Computed values

Formula & Symmetry & System & experiment & Functional & Remark & Result \\
\hline
hexagonal Zr₂SiC & P6₃/mmc & lattice parameters set to Zr₂GaC values & - & DFT-PBEsol & - & electronic density of states near the Fermi level (within about 0.2 eV) 0.344 states/eV per atom \\
tetragonal V₇Pd₉ & I4/mmm & - & - & MACE-MPA-0 (machine-learned potential) & - & Hill-averaged shear modulus G_H 77.49 GPa; Hill Young's modulus E_H 201.8 GPa; elastic constant C11 224.1 GPa; elastic constant C12 153.3 GPa; elastic constant C13 126.8 GPa; elastic constant C33 269.6 GPa \\
Mg2TiPb & P4/mmm & on the lattice of Mg2TiHg & - & DFT (r2SCAN) & - & average nearest-neighbor distance ⟨d_NN⟩ 2.963 angstrom; average nearest-neighbor distance at the 12-coordinate Pb site 3.001 angstrom \\
Sn2TeSe6 & P-31m & - & - & MACE-MPA-0+D3(BJ) (machine-learned potential) & - & Hill-averaged shear modulus G_H 14.83 GPa; Hill Young's modulus E_H 38.33 GPa; elastic constant C11 86.54 GPa; elastic constant C12 29.60 GPa; elastic constant C13 14.14 GPa; elastic constant C33 30.60 GPa \\
Si2H4O2SSe & Pc & - & - & HSE06+D3 & - & lattice constant a 5.626 angstrom; cell parameter along the b axis 6.282 angstrom; lattice parameter c 8.664 angstrom; theoretical density 2.305 g/cm³; average nearest-neighbor distance ⟨d_NN⟩ 1.585 angstrom; β (conventional cell) 107.0 degrees \\
orthorhombic In₅N₂Sb₃ & Imm2 & - & - & PET-OMat-S (machine-learned potential) & doubtful: it relaxed to a cell whose proportions differ from the given one's by over 8% & wavenumber of the lowest-lying optical phonon at the Brillouin zone centre (negative if imaginary) -37.66 cm^-1 \\
trigonal BaIrAlO₆ & P-31m & - & - & LAK & doubtful: it includes the strain energy of another functional's geometry & total-energy difference E − E(ordered P312) 200.8 meV per atom \\
rhombohedral Y₃MnFeSb₃O₁₄ & R-3m & - & - & DFT (r2SCAN) & - & magnetic moment per atom 0.4 μB per atom \\
tetragonal HfAuGeSi & P4/nmm & - & - & WC & doubtful: it includes the strain energy of another functional's geometry & formation energy from the elements -0.4 eV atom⁻¹ \\
tetragonal CdAu₅P & P4/mmm & - & - & PET-OMat-S (machine-learned potential) & - & Hill-averaged shear modulus G_H 13.05 GPa; Hill Young's modulus E_H 37.60 GPa; elastic constant C11 126.3 GPa; elastic constant C12 96.49 GPa; elastic constant C13 94.77 GPa; elastic constant C33 132.0 GPa \\
hexagonal ordered Si₀.₅Ge₀.₅ & P6₃mc & - & - & hybrid DFT (HSE06) & - & theoretical density 3.926 g/cm³; average nearest-neighbor distance ⟨d_NN⟩ 2.398 angstrom; lattice constant a 3.914 angstrom; lattice parameter c 12.84 angstrom; average nearest-neighbor distance at the 4-coordinate Ge site 2.401 angstrom \\
CsCdGaP2 & C2/m & - & - & PET-MAD-S 1.6 (machine-learned potential) & - & bulk modulus K 29 GPa \\
cubic Hf₆TlGaN & F-43m & - & - & HSE12s & - & computed E_g 0.0 eV \\
NiCu2 & Cmmm & on the lattice of NiAu2 & - & DFT-PBEsol & - & computed E_g 0.0 eV \\
monoclinic Ga₆PAs₅ & C2 & - & - & AM05 & - & computed E_g 0.6 eV \\
Ba3Sr2CaPd3Ag3 & C2 & -1% biaxial strain in the (100) plane & - & hybrid DFT (HSE06) & - & electronic density of states near the Fermi level (within about 0.4 eV) 0.432 states/eV per atom; strain energy per atom 1.160 meV per atom; mean biaxial stress (tension positive) -0.603 GPa \\
TiHf2TaSi4 & Pmmm & -1.5% uniaxial strain along [100] & - & DFT (r2SCAN) & - & electronic density of states near the Fermi level (within about 0.2 eV) 0.490 states/eV per atom; strain energy per atom 1.896 meV per atom; axial stress under uniaxial loading (tensile positive) -2.629 GPa \\
Mg2RuCu & P4/mmm & +3% biaxial strain in the (110) plane & - & DFT-PBEsol & - & cell volume per atom 15 Å³ per atom \\
monoclinic W₁₈O₄₉ & - & - & volume = 13.16 Å³/atom (diffraction) & r²SCAN+SOC & - & cell volume per atom 13 Å³ per atom \\
tetragonal AuPbSeF & P4/nmm & - & - & vdW-DF3-opt1 & - & electron effective mass 0.32 m_e \\
monoclinic Mg₂SnZnO₄ & P2/m & P = 16 GPa & - & DFT (r2SCAN) & - & median energy of optical transitions 5.043 eV \\
tetragonal BeGa₂Te₄ & I-4 & under biaxial strain of +2% in the (001) plane & - & DFT (r2SCAN) & - & electron effective mass 0.47 m_e \\
SnGe & P63/mmc & - & - & GFN1-xTB (tight binding) & doubtful: it relaxed to a cell whose proportions differ from the given one's by over 8% & cell volume per atom 21 Å³ per atom \\
tetragonal Ba₂Fe₂OSe₂F₂ & I4/mmm & - & - & hybrid DFT (HSE06) & - & magnetic moment per atom 0.9 μB per atom \\